Compound; Space group; System; Method; Remark; Result; expt.
BaGe₂P₂; R-3m; -; r²SCAN+rVV10; doubtful: it includes the strain energy of another functional's geometry; formation energy from the elements -0.43 eV/atom; -
ReZr2S2Se4; P3m1; -; r²SCAN+rVV10; -; density of states within about 0.2 eV of the Fermi energy 0.324 states/eV per atom; -
Hf₃Co₂Ni₂Si₅; Pmm2; -; HSE; -; density of states within about 0.4 eV of the Fermi energy 0.355 states/eV per atom; -
As₂S₂Se; R-3m; on the lattice of Sc2S2Se; HSE06+D3(BJ); -; electron band mass 0.18 m0; -
D022 VAl₃; -; +1.2% shear strain between [100] and [001]; HSEsol; -; calculated band-gap energy 0.00 eV; -
InCdCrBr₆; P312; -; mTASK; -; "harmonic average of the effective mass of holes over crystal directions 0.360 m0; largest atomic spin magnetic moment 3.422 μ_B"; -
ErAuAg; I4mm; -; MACE-MPA-0 (machine-learned potential); -; "Hill shear modulus 40.16 GPa; polycrystalline Young's modulus (Hill) 104.9 GPa; second-order elastic constant C11 117.8 GPa; second-order elastic constant C12 69.01 GPa; second-order elastic constant C13 66.79 GPa; second-order elastic constant C33 185.1 GPa"; -
AuCu8; I4/mmm; -; GGA-PBEsol; without LO-TO splitting; highest-frequency Γ mode without LO–TO splitting 239 1/cm; -
Ti₂Ir₆B; Fm-3m; -; BEEF-vdW; -; volume per atom 14.0 Å³ per atom; -
Li₂InGaSSe₃; P1; -; PBE0; -; calculated band-gap energy 3.67 eV; -
SnO2; P21/c; -; DD-PBE0; -; calculated band-gap energy 2.27 eV; SnO2 (rutile, P42/mnm): band gap = 3.8 eV (powder, UV-vis-NIR diffuse reflectance)
gamma-ZrH; -; -0.8% biaxial strain in the (001) plane; DFT-LDA; doubtful; mean Fermi speed 3.200 10⁵ m/s; -
Lu₅Ru₄In; P4/mmm; -; GGA-PBEsol; -; "density of states within about 0.2 eV of the Fermi energy 0.685 states/eV per atom; Hill shear modulus 50.98 GPa; polycrystalline Young's modulus (Hill) 132.5 GPa; second-order elastic constant C11 208.2 GPa; second-order elastic constant C12 75.57 GPa; second-order elastic constant C13 77.98 GPa"; -
Sr2AuO2I; R-3m; on the lattice of Ba2AuO2I; HSE; -; calculated direct gap Eg,dir 3.702 eV; -
ZnHF; Pmn2₁; -; TASK; -; "strong-absorption edge at α = 10 × 10⁴ cm⁻¹ 4.566 eV; R at 589 nm 8.846 %; refractive index at 589 nm 1.847; imaginary refractive index (589 nm) 0.000; refractive index at 193 nm 1.299; imaginary refractive index (193 nm) 0.696"; -
Ba₅Ga₅Sn; P-6m2; +2.4% biaxial strain in the (0001) plane; HSE; -; volume per atom 32.1 Å³ per atom; -